formula, symmetry, case, measured, method, remark, result
B2 CuPd, "Pm-3m, cubic", +1.2% biaxial strain in the (001) plane, -, DFT-PBEsol, doubtful, density of states N(E) averaged over approximately E_F ± 0.2 eV 0.725 states/eV per atom
Ru3Hf, "Pm-3m, cubic", -, -, DFT-PBEsol, -, density of states N(E) averaged over approximately E_F ± 0.2 eV 1.125 states/eV per atom; average Fermi velocity 4.505 10⁵ m/s
famatinite (Cu3SbS4), -, -, -, DFT-r2SCAN, -, density of states N(E) averaged over approximately E_F ± 0.2 eV 0.137 states/eV per atom
MoSiC2, "P-4m2, tetragonal", -, -, DFT-r2SCAN, -, density of states N(E) averaged over approximately E_F ± 0.2 eV 0.506 states/eV per atom
CoAgAl3, P3m1, on the lattice of CoCuAl3, -, DFT-PBEsol, -, "density of states N(E) averaged over approximately E_F ± 0.2 eV 0.243 states/eV per atom; direction-averaged ω_p 4.856 eV; ħω_p,ab 5.277 eV; intraband plasma frequency ω_p (E ∥ c) 3.878 eV; orientationally averaged ρλ figure of merit 15.39 10⁻¹⁶ Ω m²; resistivity–mean free path product in the basal plane 12.96 10⁻¹⁶ Ω m²"
fcc Cu, -, at 16 GPa, Cu (Fm-3m) at ambient pressure: plasma energy 9.3 eV (optical constants), DFT-r2SCAN, -, density of states N(E) averaged over approximately E_F ± 0.2 eV 0.271 states/eV per atom; average Fermi velocity 11.66 10⁵ m/s; direction-averaged ω_p 9.619 eV; orientationally averaged ρλ figure of merit 6.230 10⁻¹⁶ Ω m²
Au2Na, Fd-3m, on the lattice of Au2Pb, -, DFT-PBE, -, density of states N(E) averaged over approximately E_F ± 0.2 eV 0.266 states/eV per atom
fcc Ca, -, -, -, MS2, -, density of states N(E) averaged over approximately E_F ± 0.2 eV 1.018 states/eV per atom; average Fermi velocity 4.303 10⁵ m/s
TaHf2N3, P-6m2, -, -, DFT-PBEsol, -, "density of states N(E) averaged over approximately E_F ± 0.2 eV 0.572 states/eV per atom; direction-averaged ω_p 4.307 eV; ħω_p,ab 4.685 eV; intraband plasma frequency ω_p (E ∥ c) 3.428 eV; orientationally averaged ρλ figure of merit 10.35 10⁻¹⁶ Ω m²; resistivity–mean free path product in the basal plane 8.284 10⁻¹⁶ Ω m²"
L12 Pt3Sn, Pm-3m, -, -, DFT-PBEsol, -, density of states N(E) averaged over approximately E_F ± 0.2 eV 0.296 states/eV per atom; average Fermi velocity 3.161 10⁵ m/s; direction-averaged ω_p 2.357 eV; orientationally averaged ρλ figure of merit 30.42 10⁻¹⁶ Ω m²
fluorite-type Al2Au, -, -, -, DFT-PBE, -, density of states N(E) averaged over approximately E_F ± 0.2 eV 0.304 states/eV per atom; average Fermi velocity 11.05 10⁵ m/s
Al, Fm-3m, at 12 GPa, "Al (Fm-3m) at ambient pressure: plasma energy 14.76 eV (Drude fit to measurements, epsilon infinity taken as 1), product of resistivity and mean free path 7.6 10⁻¹⁶ Ω m² (single crystal, by Fuchs' model, residual resistivity against thickness)", DFT-r2SCAN, -, density of states N(E) averaged over approximately E_F ± 0.2 eV 0.313 states/eV per atom; average Fermi velocity 15.77 10⁵ m/s; direction-averaged ω_p 12.47 eV; orientationally averaged ρλ figure of merit 5.501 10⁻¹⁶ Ω m²
CuAl, "P-6m2, hexagonal", -, -, DFT-r2SCAN, -, "density of states N(E) averaged over approximately E_F ± 0.2 eV 0.210 states/eV per atom; average Fermi velocity 8.676 10⁵ m/s; direction-averaged ω_p 6.089 eV; ħω_p,ab 6.005 eV; intraband plasma frequency ω_p (E ∥ c) 6.252 eV; orientationally averaged ρλ figure of merit 13.71 10⁻¹⁶ Ω m²"
Al2TaW, "P4/mmm, tetragonal", -, -, DFT (LDA), -, density of states N(E) averaged over approximately E_F ± 0.2 eV 0.603 states/eV per atom; average Fermi velocity 4.778 10⁵ m/s
WTiN, "P4/nmm, tetragonal", -, -, DFT-PBE, -, density of states N(E) averaged over approximately E_F ± 0.2 eV 0.882 states/eV per atom
beta′-CdAg, -, -1.2% uniaxial strain along [111], -, rev-vdW-DF2, -, density of states N(E) averaged over approximately E_F ± 0.2 eV 0.248 states/eV per atom; average Fermi velocity 15.67 10⁵ m/s